Simulation summary

PBE+D3(BJ) predicts that HfTaSe4 (P2/m) (remark: without LO-TO splitting) has a highest zone-center phonon frequency of 245 cm⁻¹. PET-OMAD-S (machine-learned potential) gives ε-titanium(II) hydride (I4/mmm) (-0.8% biaxial strain in the (001) plane) (remark: without LO-TO splitting) a highest zone-center phonon frequency of 1329 cm⁻¹. PET-MAD-S 1.6 (machine-learned potential) predicts that δ-tungsten mononitride (at 8 GPa) (remark: without LO-TO splitting) has a highest zone-center phonon frequency of 464 cm⁻¹. MACE-MPA-0 (machine-learned potential) predicts that LuGaAl₂O₆ (R3) (remark: without LO-TO splitting) has a highest zone-center phonon frequency of 679 cm⁻¹. DFT (PBEsol) predicts that InGaN2 (P3m1) (remark: without LO-TO splitting) has a highest zone-center phonon frequency of 646 cm⁻¹. PET-OMat-S (machine-learned potential) predicts that TiTlAlAs₂ (P-4m2) (remark: without LO-TO splitting) has a highest zone-center phonon frequency of 316 cm⁻¹. DFT (PBEsol) predicts that Rb₅AgTe₃ (P-62m) (remark: without LO-TO splitting) has a highest zone-center phonon frequency of 137 cm⁻¹. DFT (PBE) gives KSn₂Cl₅ (I4/mcm) (remark: without LO-TO splitting) a highest zone-center phonon frequency of 247 cm⁻¹. DFT (LDA) predicts that In2PAs (P-4m2) (-2% biaxial strain in the (100) plane) (remark: without LO-TO splitting) has a highest zone-center phonon frequency of 317 cm⁻¹. Measurements on MgO (Fm-3m) find a highest zone-centre phonon of 396 cm⁻¹ (rocksalt, single crystal, 300 K, infrared spectroscopic ellipsometry). DFT (PBE) gives rock-salt magnesium monoxide (remark: without LO-TO splitting) a highest zone-center phonon frequency of 373 cm⁻¹. PBE+D3(BJ) predicts that dhcp aluminium (remark: without LO-TO splitting) has a highest zone-center phonon frequency of 339 cm⁻¹. PET-OMAD-S (machine-learned potential) predicts that HfAlN (Pmn21) (remark: without LO-TO splitting) has a highest zone-center phonon frequency of 522 cm⁻¹.